Simulation summary

Formula & Space group & Method & Volume [Å³ per atom] & observed \\
\hline
monoclinic Li$_{2}$SnGeS$_{4}$ & Cm & r2SCAN+rVV10 & 21.1 & - \\
monoclinic ZnWO$_{2}$Cl$_{4}$ & Cm & optB86b-vdW & 22.3 & - \\
NbBr2F2 & Immm & r2SCAN+D4 & 22.0 & - \\
hexagonal SrTl$_{3}$ & P6$_{3}$/mmc & r²SCAN & 30.3 & - \\
monoclinic Ga$_{2}$Si$_{2}$O$_{7}$ & C2/m & r²SCAN & 10.4 & - \\
orthorhombic RuSbP & Pmn2$_{1}$ & r2SCAN+rVV10 & 17.8 & - \\
orthorhombic Cd$_{2}$IBr$_{3}$ & Pmn2$_{1}$ & HSE06+D3 & 29.8 & - \\
orthorhombic LiSrBi & Pnma & r2SCAN+rVV10 & 28.6 & - \\
tetragonal Ti$_{3}$P & I$\bar{4}$ & r²SCAN & 15.3 & - \\
orthorhombic BiBr & Cmcm & r2SCAN+rVV10 & 35.3 & BiBr (C2/m): volume = 33.90 Å³/atom (diffraction) \\
hexagonal BaMo$_{3}$Se$_{3}$ & P6$_{3}$/m & r2SCAN+rVV10 & 22.2 & - \\
anti-CdCl2-type Cs$_{2}$O & R$\bar{3}$m & r2SCAN+rVV10 & 31.9 & volume = 33.10 Å³/atom (diffraction) \\
orthorhombic Tl$_{2}$CaF$_{4}$ & Pbca & r2SCAN+rVV10 & 18.9 & - \\
hexagonal Zn$_{4}$Al$_{4}$Mo$_{3}$O$_{16}$ & P6$_{3}$mc & r2SCANh & 10.1 & - \\
Tm2S3 & P21/m & r²SCAN & 22.1 & volume = 22.46 Å³/atom (diffraction) \\
rhombohedral CsNa(IO$_{3}$)$_{2}$ & R3 & r²SCAN & 18.8 & - \\